Calculated properties

Compound & Case & Method & Volume [Å³/atom] & experiment \\
\hline
A15 niobium stannide & -1% [111] uniaxial strain & r2SCAN & 18.6 & unstrained Nb3Sn (Pm-3n): volume 18.42 Å³/atom (diffraction) \\